{"compound": "Pb5SeTe4", "space_group": "R-3m, #166", "method": "LDA", "volume per atom [A^3/atom]": 31.0}
{"compound": "TaSeS", "space_group": "P-6m2", "method": "PBE+D3(BJ)", "volumetric mass density [g/cm³]": 8.024, "⟨dNN⟩ [angstrom]": 2.521, "lattice parameter along the a axis [angstrom]": 3.362, "c-axis length [angstrom]": 24.69, "average nearest-neighbor distance at the 6-coordinate Ta site [angstrom]": 2.532}
{"compound": "CdFe2O4", "space_group": "I41/amd, #141", "system": "+2% (001) biaxial strain", "method": "HSE", "remark": "doubtful: the step to a band edge, which was taken from another method's bands, may not hold here", "calculated band-gap energy [eV]": 2.71, "observed": "CdFe2O4 (Fd-3m): band gap 2.3 eV (n-type)"}
{"compound": "NbTeF2", "space_group": "P4/mmm, #123", "method": "SevenNet-l3i5 (machine-learned potential)", "remark": "without LO-TO splitting", "highest-frequency Γ mode without LO–TO splitting [cm^-1]": 460}
{"compound": "ZrVSiGe", "space_group": "Pmm2, #25", "system": "under 2.5 GPa", "method": "PET-MAD-S 1.6 (machine-learned potential)", "volume per atom [A^3/atom]": 16.0}
{"compound": "Mg2PtCd", "space_group": "P63/mmc, #194", "method": "LDA", "DOS near EF (about ±0.2 eV) [states/eV per atom]": 0.451}
{"compound": "SrCaRu2O6", "space_group": "I-42m, #121", "method": "LDA", "remark": "doubtful: it includes the strain energy of another functional's geometry", "formation energy per atom [eV per atom]": -2.32}
{"compound": "Tl3NiF6", "space_group": "Fm-3m, #225", "method": "PBE+U", "formation energy per atom [eV per atom]": -2.09}
{"compound": "CdSc2O4", "space_group": "Fd-3m, #227", "method": "GGA-PBEsol", "remark": "without LO-TO splitting", "highest-frequency Γ mode without LO–TO splitting [cm^-1]": 625}
{"compound": "AlGa2N3", "space_group": "Cmc21, #36", "method": "GGA-PBEsol", "lattice parameter along the a axis [angstrom]": 9.471, "unit cell dimension b [angstrom]": 5.465, "c-axis length [angstrom]": 5.127, "volumetric mass density [g/cm³]": 5.217, "⟨dNN⟩ [angstrom]": 1.907, "minimum first-shell coordination distance d_min of N [angstrom]": 1.888}
{"compound": "A15 Nb3Ge", "system": "-1% (110) biaxial strain", "method": "LDA", "DOS near EF (about ±0.2 eV) [states/eV per atom]": 1.284, "energy relative to the unstrained structure [meV atom⁻¹]": 3.138, "⟨σ∥⟩ (tension positive) [GPa]": -3.141}
{"compound": "NbW6", "space_group": "Fmmm, #69", "system": "+0.5% [001] uniaxial strain", "method": "GFN1-xTB (tight binding)", "volume per atom [A^3/atom]": 17.0}
{"compound": "NaBaMnF6", "space_group": "Cc", "method": "PBE+U", "largest on-site spin moment [μB]": 3.820}
{"compound": "NbSn2S6", "space_group": "P-3m1", "method": "r2SCAN+rVV10", "volume per atom [A^3/atom]": 21.9}
{"compound": "InGa2AlP4", "space_group": "P-4m2, #115", "system": "+3% [001] uniaxial strain", "method": "GGA-PBEsol", "lowest ω_opt(Γ) (< 0 if imaginary) [cm^-1]": 68.84, "average ε∞": 10.38, "directionally averaged long-wavelength refractive index": 3.222}
{"compound": "Pb2ZrTiO6", "space_group": "P4/mmm, #123", "method": "LDA (VWN)", "calculated Eg (direct) [eV]": 1.636}
{"compound": "TaMo2N3", "space_group": "P-6m2", "method": "GGA-PBEsol", "DOS near EF (about ±0.4 eV) [states/eV per atom]": 0.402}
{"compound": "VNbTi2Si4", "space_group": "Pmmm, #47", "system": "under 2.5 GPa", "method": "r²SCAN", "volume per atom [A^3/atom]": 14.2}
{"compound": "La3LuO4Cl4", "space_group": "I4mm, #107", "method": "vdW-DF-C09", "me* [m_0]": 1.05}
{"compound": "CoVS2Br2", "system": "sheet, +2.25% biaxial strain in its plane", "method": "LDA", "total magnetic moment per atom [μ_B/atom]": 0.33}
{"compound": "ZrV4N5", "space_group": "Immm, #71", "system": "+2.4% [100] uniaxial strain", "method": "GGA-PBEsol", "DOS near EF (about ±0.2 eV) [states/eV per atom]": 0.725, "uniaxial stress (tension positive) [GPa]": 7.992}
{"compound": "NbW3Se8", "space_group": "P-6m2", "system": "+2% biaxial strain in the (0001) plane", "method": "r2SCAN+rVV10", "lattice parameter along the a axis [angstrom]": 3.406, "c-axis length [angstrom]": 25.91, "volumetric mass density [g/cm³]": 8.139, "⟨dNN⟩ [angstrom]": 2.562, "minimum first-shell coordination distance d_min of Se [angstrom]": 2.553, "longest Se–X distance (X = first-shell neighbor) [angstrom]": 2.588}
{"compound": "fcc Ir", "space_group": "Fm-3m, #225", "method": "BLYP", "volume per atom [A^3/atom]": 15.2, "observed": "volume 14.15 Å³/atom (diffraction)"}
{"compound": "8H-ZnS", "space_group": "P63mc", "system": "-1% biaxial strain in the (10-10) plane", "method": "Stillinger-Weber (force field)", "volume per atom [A^3/atom]": 19.6, "observed": "unstrained ZnS (8-layer polytype, P63mc): volume 19.71 Å³/atom (diffraction)"}